Simulation summary

In the lab, KI (Fm-3m) shows a bulk modulus of 12.4 GPa (rock-salt). KI (space group Fm-3m) was studied in GGA-PBEsol, where its bulk modulus equals 12 GPa.
LaRu2Si2 (space group Fmmm) was studied in GGA-PBEsol, where its bulk modulus equals 138 GPa.
In the lab, TiAl3 (I4/mmm) shows a bulk modulus of 97 GPa (ultrasonic pulse echo). D022 TiAl3 (space group I4/mmm) was studied in GGA-PBEsol, where its bulk modulus equals 112 GPa.
VWCP (space group R3m) was studied in PET-MAD-S 1.6 (machine-learned potential), where its bulk modulus equals 244 GPa.